When cubic Na$_3$Sb in Fm$\bar{3}$m (+0.75% equibiaxial strain in (001)) is calculated with GGA-PBEsol, the mean atomic volume is 26.0 Å^3/atom. Experiment gives unstrained Na3Sb (P63/mmc) a volume of 29.48 Å³/atom (diffraction).

We ran HSE06 hybrid DFT on SrNiTeO$_6$ in P312 (+2.4% equibiaxial strain in (0001)) and found that its calculated bandgap is 3.01 eV.

We ran r2SCAN meta-GGA on Sc$_2$SeP in R$\bar{3}$m and found that its heat of formation is -1.87 eV/atom.

When Fe3GaSb2 in P6/mmm is calculated with GGA-PBEsol, the calculated bandgap is 0.00 eV.

When Cu$_5$InF$_8$ in I$\bar{4}$ is calculated with HSE06 hybrid DFT (remark: doubtful), the calculated lowest direct bandgap is 1.858 eV.

We ran HISS on Fr$_5$CuO$_2$Te in P4/mmm (-1% equibiaxial strain in (110)) (remark: without LO-TO splitting) and found that its highest-frequency Γ mode without LO–TO splitting is 624 1/cm.

When NaZnP in P6$_3$/mmc is calculated with GGA-PBEsol, the elastic Debye temperature θ$_D$ is 365.2 K.

When InGaSb2 in P3m1 is calculated with PET-MAD-S 1.6 (machine-learned potential), the heat of formation is -0.22 eV/atom.

We ran optPBE-vdW on TiSn$_3$S$_3$Se$_5$ in P3m1 (uniaxial [1$\bar{1}$00] strain of +1.6%) and found that its mean atomic volume is 25.7 Å^3/atom.

When PtPd$_3$Ge$_2$Si$_2$ in Amm2 is calculated with HSE06 hybrid DFT, the calculated bandgap is 0.00 eV.

When ScAuPtZn in F$\bar{4}$3m is calculated with GGA-PBEsol, the DOS near E$_F$ (about ±0.2 eV) is 0.435 states/eV per atom, the mean carrier speed at the Fermi energy is 7.901 10⁵ m/s, the G$_{Hill}$ is 23.46 GPa, the polycrystalline Young's modulus (Hill) is 66.78 GPa, the C$_{11}$ is 154.8 GPa and the C$_{12}$ is 141.2 GPa.

We ran HSE06 hybrid DFT on Li$_2$AcBSeS$_3$ in Cm (remark: doubtful: it includes the strain energy of another functional's geometry) and found that its mixing enthalpy with respect to I$\bar{4}$2m Li$_2$AcBS$_4$ and I$\bar{4}$2m Li$_2$AcBSe$_4$ is 3.637 meV/atom.

When CdHgZn$_6$S$_8$ in P3m1 is calculated with GGA-PBEsol, the bulk modulus K is 72 GPa.

When RbNaLiSb in R3m is calculated with HSE12s, the calculated bandgap is 0.61 eV.

When YFeO$_3$ in R$\bar{3}$c is calculated with r2SCAN meta-GGA, the magnetization M is 1.00 Bohr magnetons per atom.

When Be$_2$CuGaS$_4$ in I$\bar{4}$2m is calculated with r2SCAN meta-GGA, the calculated lowest direct bandgap is 2.800 eV.

We ran DFT-LDA on CuGaSTe in I2$_1$2$_1$2$_1$ and found that its calculated bandgap is 0.45 eV.

We ran r2SCAN+D4 on BaSrCa$_2$O$_2$Te$_2$ in P3m1 (+1.2% equibiaxial strain in (0001)) (remark: without LO-TO splitting) and found that its highest-frequency Γ mode without LO–TO splitting is 557 1/cm.

When PbSiAs$_2$ in I$\bar{4}$2d is calculated with MS-B86bl, the mean atomic volume is 25.3 Å^3/atom.

We ran GGA-PBEsol on ordered In$_{0.25}$Ga$_{0.75}$P in P3m1 and found that its lowest zone-center optical phonon frequency (negative if imaginary) is 50.73 1/cm.

When Rh$_3$Al in I4/mmm is calculated with rev-vdW-DF2, the DOS near E$_F$ (about ±0.2 eV) is 0.832 states/eV per atom and the mean carrier speed at the Fermi energy is 2.264 10⁵ m/s.

When MgHf$_2$Au$_3$ in P4/mmm (at 2.5 GPa) is calculated with HSE06 hybrid DFT, the DOS near E$_F$ (about ±0.2 eV) is 0.610 states/eV per atom.

We ran DFT-LDA on SbAlSe$_3$ in R3m (remark: without LO-TO splitting) and found that its highest-frequency Γ mode without LO–TO splitting is 328 1/cm.

When hexagonal H$_4$NF (at 3 GPa) is calculated with HSE06 hybrid DFT, the mean atomic volume is 9.3 Å^3/atom. When H4NF (P63mc) at ambient pressure is measured, the volume is 10.17 Å³/atom (diffraction).

When CaZnSn in P63mc (at 1 GPa) is calculated with PET-MAD-S 1.6 (machine-learned potential) (remark: without LO-TO splitting), the highest-frequency Γ mode without LO–TO splitting is 225 1/cm.

When MgHfIrAl in F$\bar{4}$3m is calculated with GGA-PBEsol, the C$_{44}$ is 103.5 GPa and the ν$_H$ is 0.335.

When Hf$_3$SSe$_5$ in P3m1 is calculated with TM, the average electron effective mass is 0.49 m_0.

When Zr5Ta in P-62m is calculated with HSE06 hybrid DFT, the calculated bandgap is 0.00 eV.

When PtZnAgSb in F$\bar{4}$3m is calculated with HSE06 hybrid DFT, the DOS near E$_F$ (about ±0.2 eV) is 0.380 states/eV per atom and the mean carrier speed at the Fermi energy is 6.926 10⁵ m/s.

When Ga2SbS4 in I4/m is calculated with r2SCAN meta-GGA, the heat of formation is -0.53 eV/atom.

When LuSbI$_6$ in C2 (+2% equibiaxial strain in (001)) is calculated with RS-DDH, the calculated lowest direct bandgap is 3.599 eV.

When LiBC4P4 in P-43m is calculated with GGA-PBEsol (remark: without LO-TO splitting), the highest-frequency Γ mode without LO–TO splitting is 1478 1/cm.